{"compound": "orthorhombic ordered AlAs₀.₂₅Sb₀.₇₅", "space_group": "Pmm2", "method": "r²SCAN", "average volume per atom [Å3/atom]": 27.7}
{"compound": "2H-silver aluminum oxide", "system": "ε_biax = -1.5% in the (112̄0) plane", "method": "GAM", "average volume per atom [Å3/atom]": 11.4, "measured": "unstrained AgAlO2 (P63/mmc): volume 11.09 Å³/atom (diffraction)"}